DFT results

EuZr(BO<sub>3</sub>)<sub>2</sub> (#163)
functional: r2SCAN+U, with Eu²⁺ and U = 5 eV
r2SCAN+U energy of the lowest unoccupied 4f state: 13.2 eV
highest filled 4f level in r2SCAN+U: 2.4 eV

Ca<sub>3</sub>ReO<sub>6</sub> (#14)
functional: r²SCAN
cell volume per atom: 12.8 Å³/atom

RbScF<sub>4</sub> (#127)
functional: HSE06
computed smallest valence-to-conduction band separation at the same k-point: 8.72 eV

YPaPt<sub>2</sub> (#225)
functional: r²SCAN
cell volume per atom: 21.6 Å³/atom

LaCeOs<sub>4</sub>B<sub>4</sub> (#22)
functional: PBE
net magnetization: 0.00 Bohr magnetons per atom

Eu<sub>2</sub>Si<sub>2</sub>O<sub>7</sub> (#12), U: 5, valence: 3
functional: r2SCAN+U, with Eu³⁺ and U = 5 eV
r2SCAN+U band gap including 4f electrons: 2.25 eV

Mn<sub>2</sub>HgPo<sub>4</sub> (#227)
functional: r²SCAN
E<sub>form</sub>: -0.18 eV atom⁻¹

OsMgGe2 (#136)
functional: r²SCAN
computed energy band gap: 0.05 eV

ScIr<sub>3</sub>B<sub>4</sub> (#176)
functional: r²SCAN
K<sub>0</sub>: 275 GPa

LiCo<sub>2</sub>F<sub>6</sub> (#15)
functional: r2SCAN+U
net magnetization: 0.11 Bohr magnetons per atom

Na<sub>4</sub>Pt<sub>4</sub>CdSn (#5)
functional: r²SCAN
E<sub>form</sub>: -0.34 eV atom⁻¹

W<sub>2</sub>IrB (#63)
functional: PBE
cell volume per atom: 13.0 Å³/atom

LiB<sub>3</sub>O<sub>5</sub> (#5)
functional: DD-r2SCANH
excess of the smallest direct bandgap over the fundamental bandgap at the DD-r2SCANH level: 0.15 eV

CdZnGeS<sub>4</sub> (#82)
functional: HSE06
computed energy band gap: 3.33 eV

CsGaF3 (Fm-3m)
functional: r²SCAN
net magnetization: 0.00 Bohr magnetons per atom

Ti<sub>2</sub>ReB<sub>2</sub> (#127)
functional: PBE
cell volume per atom: 11.2 Å³/atom
observed: volume = 11.09 Å³/atom (diffraction)